{"formula": "orthorhombic SiSSe", "sg": "Ima2, orthorhombic", "case": "at 2 GPa", "xc": "HSE06+D3", "cell length a [Å]": 5.604, "lattice parameter b [Å]": 9.600, "unit-cell edge length c [Å]": 5.421, "ρ [g/cc]": 3.169, "avg. NN distance rNN [Å]": 2.169, "minimum first-shell coordination distance d_min of S [Å]": 2.125, "observed": "SiSSe (phase not stated) at ambient pressure: density 2.67 g/cm³ (orthorhombic, shock-synthesised, X-ray density)"}
{"formula": "rhombohedral Zr₃S₂Se₄", "sg": "R3, rhombohedral", "case": "-1% uniaxial strain along [0001]", "xc": "GFN1-xTB (tight binding)", "remark": "doubtful: it relaxed to a cell whose proportions differ from the given one's by over 8%", "strain energy per atom [meV per atom]": 0.350, "applied uniaxial stress (σ > 0 for tension) [GPa]": -0.469}
{"formula": "MgGeO₃ ilmenite", "xc": "optPBE-vdW", "atomic volume [Å³/atom]": 10.1, "observed": "volume 9.67 Å³/atom (diffraction)"}
{"formula": "AlPbP", "sg": "P3m1", "xc": "HSE06 hybrid DFT", "theoretical bandgap [eV]": 0.00}
{"formula": "trigonal ZrSn₂S₄Se₂", "sg": "P3m1, trigonal", "case": "+1.5% uniaxial strain along [11-20]", "xc": "r2SCAN+D3(BJ)", "strain averaged over the two transverse directions [%]": -0.379}
{"formula": "tetragonal CsMg₄PAs₂", "sg": "P4/mmm, tetragonal", "case": "+1% biaxial strain in the (100) plane", "xc": "HSE06 hybrid DFT", "atomic volume [Å³/atom]": 26.9}
{"formula": "monoclinic NaVOCl₄", "sg": "C2, monoclinic", "xc": "r2SCAN+D3(BJ)", "compression modulus [GPa]": 18}
{"formula": "cubic Cs₂SrHgCl₆", "sg": "Fm3̄m, cubic", "xc": "DFT (PBEsol)", "minimum optical phonon frequency ω_min at the Γ point (imaginary modes negative) [cm⁻¹]": -40.82, "ε∞ (isotropic average)": 3.155, "directionally averaged long-wavelength refractive index": 1.776, "Δn (ne − no)": 0.000}
{"formula": "Ba3La4S9", "sg": "R3", "xc": "r2SCAN+D3(BJ)-ATM", "CBM effective mass [m_0]": 1.35}
{"formula": "cubic SrMgIn₂", "sg": "Fm3̄m, cubic", "xc": "DFT-LDA", "remark": "without LO-TO splitting", "highest Γ-point phonon frequency [cm⁻¹]": 154}
{"formula": "tetragonal LaMg₂Zn₂", "sg": "I4/mmm, tetragonal", "case": "on the lattice of SrMg2Zn2", "xc": "MS2", "electronic density of states near the Fermi level (within about 0.2 eV) [states/eV per atom]": 0.866}
{"formula": "BaMgCd", "sg": "P-6m2", "case": "on the lattice of BaMgAg", "xc": "DFT (PBEsol)", "electronic density of states near the Fermi level (within about 0.2 eV) [states/eV per atom]": 1.078, "average Fermi velocity [10⁵ m/s]": 3.607, "orientationally averaged unscreened plasma frequency [eV]": 4.149, "intraband plasma frequency ωp (E ∥ ab) [eV]": 4.324, "ħω_p,c [eV]": 3.776, "ρ0λ averaged over transport directions [10⁻¹⁶ Ω m²]": 15.57}